TaS2 (R-3m), neutral O interstitial, 24-atom cell by PBE+D3(BJ) => DOS near EF (about ±0.4 eV) 0.411 states/eV per atom
orthorhombic Sn3Ag12Sb (#25), neutral Vac_{Ag} defect (site 5 of 8), periodic cell with 32 atoms by DFT (r2SCAN) => DOS near EF (about ±0.4 eV) 0.275 states/eV per atom
orthorhombic Nb2CN (#44), S_{N} defect, doped with 25% sulfur by DFT (PBEsol) => DOS near EF (about ±0.4 eV) 0.450 states/eV per atom
trigonal MoTaS2Se2 (#156) by r2SCAN+rVV10 => DOS near EF (about ±0.4 eV) 0.341 states/eV per atom
cubic Li (metallic lithium) (#225) by PW91 => DOS near EF (about ±0.4 eV) 0.473 states/eV per atom
FeCoNi (Imm2), neutral B interstitial, 27-atom cell by DFT (PBE) => DOS near EF (about ±0.4 eV) 1.048 states/eV per atom, spin polarization near the Fermi level -40.74 %, net magnetic moment of the simulation cell (spin only) 40.48 μB, largest on-site spin moment 2.486 μB
triclinic AlBNAs (#1) by DFT (r2SCAN) => DOS near EF (about ±0.4 eV) 0.170 states/eV per atom
trigonal TaHfS3Se (#156), neutral Vac_{S} defect (site 1 of 3), periodic cell with 24 atoms by PBE+D3(BJ) => DOS near EF (about ±0.4 eV) 0.344 states/eV per atom
Co3Pd (Pmm2), Ag substituting for Pd, 1 in 8 by DFT-LDA => DOS near EF (about ±0.4 eV) 0.948 states/eV per atom, spin polarization near the Fermi level -56.93 %, net magnetic moment of the simulation cell (spin only) 42.04 μB, largest on-site spin moment 1.722 μB
hexagonal Mn5Si3 (P63/mcm) by WC => DOS near EF (about ±0.4 eV) 1.003 states/eV per atom, spin polarization near the Fermi level 2.35 %, largest on-site spin moment 2.596 μB [experiment: ordered moment = 2.3 μB (for Mn, the largest of the sites' moments)]
monoclinic Pt2GeSi (#6), neutral Si_{Ge} defect (site 2 of 4), periodic cell with 32 atoms by DFT (r2SCAN) => DOS near EF (about ±0.4 eV) 0.246 states/eV per atom
cubic Ga3Al (#221) by DFT (r2SCAN) => DOS near EF (about ±0.4 eV) 0.377 states/eV per atom